First-principles data

At the PBEsol level, a neutral vacant Cd site (Va_Cd) in zinc blende CdTe in F-43m (cadmium-rich, 32 atoms/cell) (remark: doubtful) shows an E_f of 2.29 eV.

At the rigid-ion Morse (force field) level, the (11-20) surface of ScAlO3 in R3m (8.0 Å film) shows a surface energy of 1.88 J/m2.

At the HSE06@PBE level, the (11-20) surface plane of InGaS3 in R3c (slab thickness = 12.7 Å) (remark: doubtful: the cells may differ in a second way, such as a distortion that only some of them made, so their differences needn't come from the stated change) shows an IP of 7.30 eV.

According to r2SCAN+D3(BJ), the neutral H interstitial (H_i) in PdTaNbS6 in Cm (27 atoms per supercell) has a max. displacement of host atoms of 0.090 Å.

According to PBEsol, a neutral Ga-on-In antisite in InGaZnO4 in R3m (28-atom cell, from the pure elements) has an E_f of -0.23 eV.

According to PBE+D3(BJ), Bi3SbTe6 in Pm has a calculated band-gap energy of 0.24 eV.

According to PBE, PtNiGeSi in Pmc21 has a density of electronic states g(E) within roughly 0.2 eV on either side of the Fermi level of 0.277 states/eV per atom.

At the PBEsol level, the (001) surface plane of RuPt4 in Immm (slab thickness = 13.8 Å) shows a vacuum work function of 5.02 eV.

At the PBE level, Pb6S5Se in C2/m shows a bulk modulus B of 52 GPa.

According to LDA, S substituting for P in LaFe4P12 in Im-3 (1 in 24) (remark: doubtful: it includes the strain energy of another functional's geometry) has a substitutional energy of -0.68 eV.

According to PBE, the (001) surface plane of rutile TiO2 (slab thickness = 4.5 Å) has an IP of 5.42 eV. Measurements on it find an ionisation energy of 7.36 eV (single crystal, (001) face, photoelectron spectroscopy).

According to PBE, Hf3CN2 in C2/c (remark: doubtful) has a density of electronic states g(E) within roughly 0.4 eV on either side of the Fermi level of 0.229 states/eV per atom.

According to r2SCAN+rVV10, the (100) surface of Ti2CSi in Pmn21 (4.5 Å film) (remark: doubtful: it includes the strain energy of another functional's geometry) has a surface energy of 2.62 J/m2.

According to r2SCAN, zinc blende SiSn has a highest Γ-point phonon frequency of the simulation cell of 349.9 cm⁻¹.

At the PBEsol level, the (010) surface plane of LiInF4 in Pbcn (slab thickness = 5.9 Å) shows a mean NN distance of 1.919 Å, a slab thickness between the outermost nuclei of 4.588 Å and a minimum nearest-neighbour distance of 1.890 Å.

According to LDA, a Cl dopant on a Se site (Cl_Se) in Mg4P2Se in P4/mmm (1 in every 4 substituted) has a density of electronic states g(E) within roughly 0.4 eV on either side of the Fermi level of 0.346 states/eV per atom.

According to PBE, the (11-20) surface of alpha-CTa2 in P-3m1 (4.6 Å film) has a vacuum work function of 3.65 eV.

According to WC, PdPtHgTe3 in C2/m (remark: doubtful: it includes the strain energy of another functional's geometry) has an energy relative to the composition-weighted average of Pt2HgTe3 and Pd2HgTe3 in their P-3m1 forms of 2.785 meV atom⁻¹.

At the r2SCAN level, a neutral As antisite on the Pd site (As_Pd) in CaPd2As2 in I4/mmm (25 atoms per supercell) shows a density of electronic states g(E) within roughly 0.4 eV on either side of the Fermi level of 0.342 states/eV per atom.

According to PBE, the (001) surface plane of Au3Ag2 in Immm (slab thickness = 21.5 Å) has a calculated band-gap energy of 0.00 eV.

According to LDA, the (010) surface plane of TiSi in Cmmm (slab thickness = 8.4 Å) (remark: doubtful: it includes the strain energy of another functional's geometry) has a surface energy of 1.48 J/m2.

At the rev-vdW-DF2 level, a sheet of BN in Fmm2 (3 layers) shows a calculated band-gap energy of 3.80 eV. In the lab, BN (hexagonal, P63/mmc) shows a band gap of 5.9 eV (monolayer, 298 K, approximate value).

At the PBEsol level, the (110) surface plane of NaCl-type LiI (slab thickness = 4.2 Å) shows a calculated band-gap energy of 3.83 eV. Experiment gives bulk LiI (NaCl structure, Fm-3m) a band gap of 6.1 eV.

According to LDA, the (010) surface plane of GaAl3As3Sb in Cm (slab thickness = 6.1 Å) (remark: doubtful: the gap is so narrow that the bands may be crossed or inverted) has a calculated band-gap energy of 0.10 eV.